First-principles data

[HSE06] CuLaCl4 (I41/a): calculated min. direct gap = 4.09 eV
[r2SCAN] NbLuCa2O6 (P21/c): volume = 12.8 A^3/atom
[r2SCAN] FeMn4Ge (C2/m): total magnetic moment per atom = 0.00 μ_B/atom
[r2SCAN] AuMgLu (P-62m): total magnetic moment per atom = 0.00 μ_B/atom
[r2SCAN+rVV10] TlHgSi7As (P3m1): formation energy = 0.06 eV atom⁻¹
[r2SCAN] CuCrO5P (C2/c): total magnetic moment per atom = 0.25 μ_B/atom
[PBEsol+DMFT at 600 K, paramagnetic] CrAlO3 (R3c), double counting: following, kelvin: 600: paramagnetic DFT+DMFT gap = 2.9 eV, max. long-lived local moment m_z (DMFT, PM phase) = 2.9 μ_B, largest instantaneous local magnetic moment along one axis from DMFT = 3.08 μ_B
[r2SCAN+rVV10] MnSbO4 (I41md): E(lowest non-FM order) − E(FM) = 53 meV per magnetic atom
[r2SCAN] GaHf4P (P4/mcc): formation energy = -0.79 eV atom⁻¹
[r2SCAN+U+rVV10] Mn4AsBr5 (I41/a): volume = 29.2 A^3/atom
[HSE06] BaCO3 (P4bm): total magnetic moment per atom = 0.00 μ_B/atom
[r2SCAN] VSeBr (Pmmn): volume = 25.1 A^3/atom
[an optimally tuned hybrid with spin-orbit coupling] α-BiB3O6 (C2): calculated band gap = 6.44 eV; vs measured: band gap 4.55 eV (single crystal)
[PBEsol+DMFT at 600 K, paramagnetic] MnMg4O5 (I4/m), double counting: following, kelvin: 600: paramagnetic DFT+DMFT gap = 4.1 eV, max. long-lived local moment m_z (DMFT, PM phase) = 4.8 μ_B, largest instantaneous local magnetic moment along one axis from DMFT = 4.85 μ_B
[r2SCAN] Zr2Re3Fe (P63/mmc): largest atomic magnetic moment = 2.75 μ_B, J_s = 0.00 T, modulus of the electron spin polarization P(E_F) = 0.0 %, E(lowest non-FM order) − E(FM) = -68.3 meV per magnetic atom
[r2SCAN] MoW2N2 (R-3m): volume = 11.3 A^3/atom